Simulation summary

compound	space group	case	method	remark	result	lab value
(0001) trigonal AlGa2Pd2 surface	P-3m1, #164	d_slab = 10.3 Å	r²SCAN	-	density of states within about 0.2 eV of the Fermi level 0.259 states/eV per atom	-
AgAu8	-	(110)-oriented slab, roughly 12 Å in thickness, a {100} face of the cubic parent, outermost gold substituted with palladium	r²SCAN	-	density of states within about 0.2 eV of the Fermi level 0.451 states/eV per atom	-
(110) monoclinic Mo8Nb2Hf surface	C2/m, #12	d_slab = 9.3 Å	r²SCAN+rVV10+SOC	-	density of states within about 0.2 eV of the Fermi level 0.901 states/eV per atom	-
YbPd2Si	Pnma	(010) surface, 6.9 Å film	r²SCAN	-	density of states within about 0.2 eV of the Fermi level 2.461 states/eV per atom	-
orthorhombic Ag3Co5	Imm2, #44	-	GGA-PBEsol	-	density of states within about 0.2 eV of the Fermi level 1.034 states/eV per atom; spin polarisation near the Fermi level -68.94 %; shear modulus (Hill average) 54.86 GPa; Young's modulus (Hill average) 148.9 GPa; largest spin moment on one atom 1.760 μB; Poisson's ratio (Hill average) 0.357	-
(101) tetragonal Nb2Si surface	I4/mcm, #140	d_slab = 3.9 Å	TASK	-	density of states within about 0.2 eV of the Fermi level 0.735 states/eV per atom	-
(100) tetragonal CuYbAs2 surface	P4/nmm, #129	d_slab = 3.9 Å	GGA-PBEsol	-	density of states within about 0.2 eV of the Fermi level 1.843 states/eV per atom	-
Zr4Ag	I4/m	(101) surface, 10.7 Å film	GGA-PBEsol	-	density of states within about 0.2 eV of the Fermi level 1.247 states/eV per atom	-
(0001) hexagonal Ir3Cr surface	P6_3/mmc, #194	d_slab = 4.3 Å	GGA-PBEsol	-	density of states within about 0.2 eV of the Fermi level 1.266 states/eV per atom; largest spin moment on one atom 0.000 μB	-
BaSr2Pd	Cmcm	-	r²SCAN+SOC	-	density of states within about 0.2 eV of the Fermi level 0.578 states/eV per atom	-
(11-20) trigonal Pd7Pt2 surface	P-31m, #162	d_slab = 9.5 Å	r²SCAN+D3(BJ)	-	density of states within about 0.2 eV of the Fermi level 1.830 states/eV per atom	-
(110) cubic AlPdIrZr surface	F-43m, #216	d_slab = 9.0 Å	HLE17	-	density of states within about 0.2 eV of the Fermi level 0.659 states/eV per atom	-
rhombohedral Ti2Te2P	R-3m, #166	nanosheet, 3L	r²SCAN+D3(BJ)	-	density of states within about 0.2 eV of the Fermi level 0.393 states/eV per atom	-
(110) tetragonal CuAg2 surface	P4/nmm, #129	d_slab = 8.0 Å	GGA-PBEsol	-	density of states within about 0.2 eV of the Fermi level 0.295 states/eV per atom	-
Hf6Sb2As	-	(10-10)-oriented slab, ~13 Å thick, indexed on the ordered crystal's axes, outermost Hf replaced by Ti	GGA-PBEsol	-	density of states within about 0.2 eV of the Fermi level 0.784 states/eV per atom; spin polarisation near the Fermi level -0.01 %; largest spin moment on one atom 0.068 μB	-
monoclinic CuPdSr3	P2_1/m, #11	-	r²SCAN+rVV10	-	density of states within about 0.2 eV of the Fermi level 0.531 states/eV per atom	-
MgZr2Sn	I4/mmm	-	LDA	-	density of states within about 0.2 eV of the Fermi level 0.629 states/eV per atom; mean Fermi velocity 4.128 10⁵ m/s	-
(100) tetragonal AlPt8 surface	I4/mmm, #139	d_slab = 12.4 Å	HSEsol	-	density of states within about 0.2 eV of the Fermi level 0.692 states/eV per atom	-
tetragonal Zn5Ni4Ir	P4/mmm, #123	-	LDA	-	density of states within about 0.2 eV of the Fermi level 0.408 states/eV per atom	-
MoAlSb	I4mm	-	r²SCAN-L	-	density of states within about 0.2 eV of the Fermi level 0.103 states/eV per atom	-
(110) Heusler GaNi2Ti surface	Fm-3m, #225	d_slab = 4.1 Å	r²SCAN	-	density of states within about 0.2 eV of the Fermi level 1.061 states/eV per atom	-
Sr3Zn2Sn4	C2/m	(110) surface, 8.7 Å film	r²SCAN	-	density of states within about 0.2 eV of the Fermi level 0.444 states/eV per atom	-
AuV6	-	(10-10)-oriented slab, thickness ≈ 10 Å, indexed as {541} in the underlying cubic cell	HSE	-	density of states within about 0.2 eV of the Fermi level 0.699 states/eV per atom	-
(110) orthorhombic Ir5Cr surface	Amm2, #38	d_slab = 6.9 Å	r²SCAN	doubtful	density of states within about 0.2 eV of the Fermi level 1.080 states/eV per atom; spin polarisation near the Fermi level 4.76 %; largest spin moment on one atom 3.168 μB	-
L12 Pb3U	-	-	LDA	not the ground state	density of states within about 0.2 eV of the Fermi level 2.627 states/eV per atom; mean Fermi velocity 1.414 10⁵ m/s; spin polarisation near the Fermi level 65.36 %; largest spin moment on one atom 2.134 μB	ordered moment 1.7 μB (for U, roughly)
tetragonal VO	P4/nmm, #129	-	HSE	-	density of states within about 0.2 eV of the Fermi level 0.430 states/eV per atom; mean Fermi velocity 5.949 10⁵ m/s	-
Mn6Co5Ni	Immm	(001) surface, 12.0 Å film	r²SCAN+rVV10	-	density of states within about 0.2 eV of the Fermi level 0.721 states/eV per atom; spin polarisation near the Fermi level 53.00 %; largest spin moment on one atom 3.719 μB	-
(11-20) rhombohedral Sc2SbTe surface	R-3m, #166	d_slab = 6.2 Å	GGA-PBEsol	-	density of states within about 0.2 eV of the Fermi level 0.592 states/eV per atom	-
hexagonal GaIrSc	P-62m, #189	-	GGA-PBEsol	-	density of states within about 0.2 eV of the Fermi level 0.701 states/eV per atom	-
MoNb4Ta4	-	(110)-oriented slab, approximately 14 Å thick, indexed in the unit cell of the ordered structure	HSE	-	density of states within about 0.2 eV of the Fermi level 0.985 states/eV per atom	-
(100) tetragonal Ir2YP2 surface	P4/nmm, #129	d_slab = 6.1 Å	HISS	-	density of states within about 0.2 eV of the Fermi level 0.260 states/eV per atom	-
(100) tetragonal Ni3Pt4Fe surface	I4/mmm, #139	d_slab = 3.8 Å	HSEsol	-	density of states within about 0.2 eV of the Fermi level 0.412 states/eV per atom; largest spin moment on one atom 3.742 μB	-